First-principles data

formula	space group	case	functional	remark	computed E_gap [eV]	lab value
Rb2PtC2	P-3m1	on the lattice of K2PtC2	DFT (LDA)	-	1.2	-
Rb₅Cl₃Br₂	Immm	-	HSE06@PBE	-	5.7	-
Ge5SiN8	R-3m	+2% biaxial strain in the (0001) plane	HSE06@PBE	-	3.2	-
SrMnO₃	P6₃/mmc	spin-unpolarized	RPBE	-	0.0	SrMnO3 (4H hexagonal perovskite, P63/mmc): band gap = 2.5 eV (film, UV-Vis transmission)
LaYGa2O6	I-42m	on the lattice of LaYAl2O6	DFT-PBEsol	-	3.6	-
Sc2InGaO6	R3	-2% biaxial strain in the (11-20) plane	HSE06+D3(BJ)-ATM	-	5.5	-
K₃CO₃F	R3̄c	-	HSE06@PBE	-	5.7	-
ZnO	F-43m	+3% biaxial strain in the (111) plane, other dimensions held	GW (G₀W₀@PBE)	-	1.4	unstrained ZnO (zinc blende, F-43m): band gap = 3.27 eV
SnSi₃C₄	Amm2	uniaxial [100] strain of +0.8%	DFT-r2SCAN	-	1.2	-
K2AuF5	Cmcm	-	r2SCAN+D4+SOC	-	1.1	-
CdMnTe₂	Cm	-	DFT-PBEsol	doubtful: the k-points may have missed a band edge, or a crossing of bands	0.9	CdMnTe2 (alloy, F-43m): band gap = 2.2 eV (293 K, optical absorption edge)
Pb2HfZrO6	I4mm	-	DFT-PBE	-	2.3	-
willemite-II Si₃N₄	-	-	LDA (VWN)	-	3.9	Si3N4 (amorphous): band gap = 5.0 eV (approximate value)
Cr3MnGaAl	P4mm	-	DFT-PBEsol	-	0.0	-
Pt₂Ge	P6₃/mmc	at a pressure of 6 GPa	DFT (LDA)	-	0.0	-
CoNiSi₄	I4₁/amd	uniaxial [110] strain of +1.6%	DFT-PBE	-	0.0	-
AlGa₃N₂P₂	P3m1	(0001)-plane biaxial strain: +1.6%	DFT (LDA)	-	0.0	-
Li2SnF6	P-31m	+1% uniaxial strain along [11-20]	LDA (VWN)	-	4.8	-
CaSn₂ZnO₄	P4mm	-	PBE+D3(BJ)	-	1.6	-
WTeO₆	R3̄	-	PBE0@PBE	-	4.2	-
Li₅NCl₂	R3̄m	-	DFT-PBEsol	-	2.0	-
Zr₂TiMoSe₈	P2/m	-	vdW-DF-cx	-	0.0	-
CoZnO2	Cm	-2.25% biaxial strain in the (001) plane, other dimensions held	PBE+U	-	0.5	-
LaIBr	P6₃mc	-	optB88-vdW	-	0.0	-